Computed values

According to r2SCAN meta-GGA, orthorhombic OsB2 in Pmmn has a volume of 9.2 Å^3/atom. When OsB2 (Pmmn) is measured, the volume is 9.14 Å³/atom (diffraction).